First-principles data

According to DFT-LDA, ReSTe in No. 187 (at 4 GPa) has a mean density of states in a window of roughly ±0.2 eV centred on E_F of 0.839 states/eV per atom.
According to Stillinger-Weber (force field), HgCd3S2Se2 in P3m1 (+3% biaxial strain in the (0001) plane, other dimensions held) has a strain energy E_s of 20.02 meV atom⁻¹ and an avg. in-plane stress (+ = tension) of 3.857 GPa.
According to DFT (PBE), AuInSn₃ in No. 9 (+1% biaxial strain in the (100) plane) has a volume per atom of 26 A^3/atom.
At the DFT (PBE) level, CaBeCoGe₂ in No. 129 shows a largest single-site spin moment (m_max) of 0.000 Bohr magnetons.
At the DFT-LDA level, awaruite (Ni₃Fe) (-0.5% uniaxial strain along [001]) shows a density ρ of 9.398 g/cm^3, a mean NN distance of 2.435 angstrom, a d_min(Ni–first shell) of 2.435 angstrom, a longest Ni bond length in the first coordination shell of 2.444 angstrom and a mean strain normal to the load axis of 0.190 %.
According to HSE06@PBE, Mg₂SSe in No. 123 (-1.5% uniaxial strain along [110]) has a calculated minimum direct energy gap of 3.280 eV.
At the DFT (PBE) level, Zr₂Ni₂GeSi₃ in No. 6 shows a mean density of states in a window of roughly ±0.2 eV centred on E_F of 0.571 states/eV per atom.
At the PW91 level, Na₃CuCl₄ in No. 215 shows an average electron effective mass of 0.43 m₀.
At the DFT (PBEsol) level, an ultrathin sheet of In₂TeSe (remark: doubtful) shows an electron affinity (EA) of 4.5 eV.
At the SCAN level, Co₄InBi in No. 187 (at 12 GPa) (remark: doubtful: the cells may be in different spin or electronic states, so their differences needn't come from the stated change) shows a net spin moment of 0.7 μ_B/atom.
At the PET-OMAD-S (machine-learned potential) level, Ba₃Zr₂S₄Te₃ in No. 107 (at 4 GPa) shows a volume per atom of 28 A^3/atom.
At the DFT (PBE) level, GaBP₂ in No. 24 shows a density ρ of 3.759 g/cm^3, a mean NN distance of 2.102 angstrom, a cell parameter a of 5.013 angstrom, a lattice constant b of 5.122 angstrom and a lattice parameter c of 19.61 angstrom.
In experiments on CuGaSe2 (I-42d) at ambient pressure, the volume is 21.76 Å³/atom (293 K, diffraction). According to PET-OMat-S (machine-learned potential), chalcopyrite copper gallium diselenide in No. 122 (at 2 GPa) has a volume per atom of 22 A^3/atom.
At the DFT (PBE) level, TiTaN₂ in No. 123 (remark: doubtful) shows a ⟨v_F⟩ of 8.038 10⁵ m/s.
According to DFT (PBE), Sr₂RuO₂S₂ in No. 44 (+1% uniaxial strain along [001]) has a mean density of states in a window of roughly ±0.2 eV centred on E_F of 0.438 states/eV per atom, a strain energy E_s of 0.674 meV atom⁻¹ and a σ_uniaxial (tensile > 0) of 1.173 GPa.
Measurements on ZrSiO4 (I41/amd) find a volume of 10.94 Å³/atom (diffraction). According to DFT (r2SCAN), zirconium silicate in No. 65 has a volume per atom of 10 A^3/atom.
At the DFT (PBEsol) level, Pb₂TiSnO₆ in No. 107 shows an average electron effective mass of 0.32 m₀.
Measurements on Li2PbGeS4 (tetragonal, I-42m) find a density of 4.244 g/cm³ (173 K, calculated from X-ray cell). At the DFT (PBE) level, Li₂PbGeS₄ in No. 12 shows a density ρ of 4.194 g/cm^3, a mean NN distance of 2.489 angstrom, a cell parameter a of 12.52 angstrom, a lattice constant b of 3.701 angstrom, a lattice parameter c of 7.254 angstrom and a lattice parameter β (conventional cell) of 96.45 deg.
Experimentally, unstrained MgO (Fm-3m) has a band gap of 7.77 eV (reflectance). At the HSE06@PBE level, magnesium oxide in No. 225 (+3% biaxial strain in the (001) plane, other dimensions held) shows a calculated minimum direct energy gap of 5.874 eV.
At the DFT (PBEsol) level, RuWO5 in Amm2 (+1.5% biaxial strain in the (100) plane) shows a calculated electronic band gap of 0.0 eV.
At the DFT (PBEsol) level, CuAu-ordered Ga₂PAs in No. 115 (on the lattice of Al2PAs) shows an incompressibility of 72 GPa.
According to GFN1-xTB (tight binding), Pb4SeTe3 in R-3m (+3% uniaxial strain along [11-20]) has a strain energy E_s of 4.464 meV atom⁻¹ and a σ_uniaxial (tensile > 0) of 1.665 GPa.
At the DFT (PBEsol) level, hexagonal InGaO₃ (+3% uniaxial strain along [0001]) shows an ε(0) of 14.
At the DFT (r2SCAN) level, RuGe in Pm-3m (remark: without LO-TO splitting) shows a top zone-centre optical mode of 163 cm-1.
According to DFT-LDA, FeCoMnNi in Pmmm (-2% uniaxial strain along [100]) has a mean density of states in a window of roughly ±0.2 eV centred on E_F of 1.516 states/eV per atom, a ⟨v_F⟩ of 2.367 10⁵ m/s, a spin polarization around the Fermi energy of 36.51 % and a largest single-site spin moment (m_max) of 1.542 Bohr magnetons.
According to DFT (PBEsol), La₂HgGeO₆ in No. 123 has a mean density of states in a window of roughly ±0.2 eV centred on E_F of 0.257 states/eV per atom.
At the DFT-LDA level, NbW₃Se₄Te₄ in No. 6 (+4.5% shear strain between [010] and [100]) (remark: doubtful) shows a mean density of states in a window of roughly ±0.4 eV centred on E_F of 0.320 states/eV per atom.
At the GFN1-xTB (tight binding) level, Ga₃AlPAs₃ in No. 160 (+1% biaxial strain in the (0001) plane) shows a volume per atom of 23 A^3/atom.
According to DFT (PBEsol), Li₄Au₂SnPb in No. 160 has a calculated electronic band gap of 0.0 eV.
According to PET-OMat-S (machine-learned potential), Al₃InN₄ in No. 221 (remark: without LO-TO splitting) has a top zone-centre optical mode of 728 cm-1.
At the DFT (PBE) level, ZrTiN₂ in No. 123 shows a density ρ of 6.301 g/cm^3, a mean NN distance of 2.217 angstrom, a cell parameter a of 3.151 angstrom, a lattice parameter c of 4.435 angstrom and a minimum nearest-neighbour distance for Ti of 2.217 angstrom.
According to GFN1-xTB (tight binding), In₃PAs₂ in No. 156 has a volume per atom of 28 A^3/atom.